Crystal & Symmetry & Case & experiment & Method & Remark & Result \\
\hline
monoclinic H$_2$OF$_3$ & #5 & - & - & r²SCAN+rVV10 & - & magnetic moment 0.0 μ_B/atom \\
orthorhombic In$_3$AgSe$_5$ & #21 & - & - & HSE06 & - & computed smallest direct gap 1.03 eV \\
orthorhombic Bi$_2$AlNa$_3$ & #72 & - & - & r²SCAN+rVV10 & - & magnetic moment 0.0 μ_B/atom \\
trigonal Sn$_2$SrCl$_6$ & #143 & - & - & r²SCAN+rVV10 & - & computed E$_g$ 3.0 eV \\
CaB6 & Pm-3m & - & volume = 10.21 Å³/atom (diffraction) & HSE06 & - & average volume per atom 10 Å³ per atom \\
La3YI2O12Cl2 & P21212 & element: I & - & r²SCAN, harmonic & - & softest optical mode frequency at the Γ point (r2SCAN, negative for an unstable mode) 42 cm-1; frequency of the top phonon branch at Γ at the r2SCAN level, ignoring LO-TO splitting 755 cm-1; DFT (r2SCAN) frequency of the lowest-lying period-doubling lattice mode (imaginary taken as negative) 25 cm-1; frequency of the most unstable phonon mode from r2SCAN (negative, or 0 if all modes are stable) 0 cm-1; maximum phonon frequency (r2SCAN) 783 cm-1; r²SCAN mean phonon frequency 331 cm-1 \\
Li2BeH4 & Pmn21 & - & - & r²SCAN & - & highest piezoelectric coupling k² for thickness-longitudinal vibration 11.9 %; highest longitudinal piezoelectric charge constant 21.0 pC/N; e$_{33}$,max 0.51 C m⁻²; max. clamped-film piezoelectric constant e31,f 0.55 C m⁻²; maximum longitudinal piezoelectric voltage coefficient 292.0 mV m/N; max. harvester FoM e$_{31}$,f²/ε 4.8 GPa \\
Lu4N2Se3 & C2/m & - & - & HSE06 & - & computed smallest direct gap 2.35 eV \\
rhombohedral Ba$_4$N$_2$HI & #166 & - & - & HSE06 & - & computed smallest direct gap 2.01 eV \\
monoclinic BiCs$_3$Br$_6$ & #15 & - & - & r²SCAN, of the electrons alone & - & birefringence 0.021; refractive index 1.812 \\
rhombohedral Bi$_2$GeTe$_4$ & #166 & - & band gap = 0.2 eV & HSE06 & - & computed E$_g$ 1.0 eV \\
monoclinic Mo$_2$Th$_2$C$_3$ & #12 & - & - & PBEsol & - & heat of formation -0.3 eV atom⁻¹ \\
PdTe2 & P-3m1 & - & resistivity = 60 μΩ cm (CdI2 type, ceramic, 300 K, electrical resistivity) & r²SCAN & - & intrinsic resistivity at 300 K 23 micro-ohm cm \\
monoclinic AuLi$_4$NaO$_4$ & #12 & - & - & DD-r²SCANH with spin-orbit coupling & - & excess of the smallest direct bandgap over the fundamental bandgap at the DD-r2SCANH level 0.00 eV \\
Nb$_2$CCl$_2$ MXene & #164 & - & - & r²SCAN+rVV10 & - & crystal density 5.24 g cm⁻³; formation energy ΔE$_{cp}$ relative to the most competing phases -20 meV/atom; crystal binding energy relative to isolated atoms 6.03 eV atom⁻¹; density of states at the Fermi level 0.31 per eV per atom \\
hexagonal FeTh$_2$Si$_3$ & #191 & - & - & r²SCAN, from the optical spectrum & - & Drude plasma frequency 1.72 eV \\
hexagonal Rh$_6$YSi$_3$B & #187 & - & - & PBEsol & - & average volume per atom 14 Å³ per atom \\
orthorhombic Ni$_2$Ge & #62 & - & - & r²SCAN & - & average volume per atom 12 Å³ per atom \\
rhombohedral PbSnP$_2$O$_8$ & #148 & - & - & PBEsol & - & crystal density 5.82 g cm⁻³ \\
tetragonal MnNaSb & #129 & - & - & r²SCAN+rVV10 & - & heat of formation -0.5 eV atom⁻¹ \\
hexagonal Ni$_3$Li$_5$N$_3$ & #189 & wavelength: 633, thickness: 10 & - & PBE, for the best-conducting or the mean polarisation & - & E$_{pl}$ of the lowest plasmon mode (best-conducting or average polarization) 4.07 eV \\
Ta4NiBe & P4/mcc & - & - & r²SCAN & - & transport spin polarization (negative if minority spins dominate) 0.0 %; minimum plasma energy ħω_p over all directions 3.06 eV; ω$_p$ (maximum over directions) 3.15 eV; ρλ product 15.3 10⁻¹⁶ Ω m²; resistivity–mean free path product along the most favorable axis 13.8 10⁻¹⁶ Ω m²; ρλ along the worst axis 16.2 10⁻¹⁶ Ω m² \\
Rb4Na2(O2)3 & Immm & - & - & r²SCAN & - & average volume per atom 20 Å³ per atom \\
tetragonal Cd$_4$Zr$_3$Sc & #139 & - & - & r²SCAN & the magnetic order is undecided & largest local moment 0.49 μB; volume magnetization μ$_{0M}$ 0.00 T; abs(P(E$_F$)) 0.0 %; lowest energy among non-FM spin configurations, referenced to FM -3 meV per magnetic atom \\